DFT results

1. Bi2Te3-type indium(III) telluride: HSE03 calculated band gap 0.00 eV [experiment: In2Te3 (F-43m): band gap = 1.0 eV (298 K)]
2. Li2CaGe (Fm-3m): OFR2 (remark: doubtful: the gap is so narrow that the bands may be crossed or inverted) calculated band gap 0.10 eV
3. ZnZrN2 (I41/amd): HSEsol calculated band gap 1.65 eV
4. TiRuAl2 (F-43m), +1.5% biaxial strain in the (111) plane: WC calculated band gap 0.32 eV
5. ZrHfSnSe6 (P3m1): HSE12 calculated band gap 1.19 eV
6. TaRh2 (Immm), on the lattice of TaPd2: vdW-DF-cx calculated band gap 0.00 eV
7. K2PbMnV2O8 (P-3m1), on the lattice of K2BaMnV2O8: HSE06 calculated band gap 4.05 eV
8. molybdenum phosphide (P63/mmc): HSE06 calculated band gap 0.00 eV [experiment: MoP (P-6m2): band gap = 0 eV (a metal, no gap)]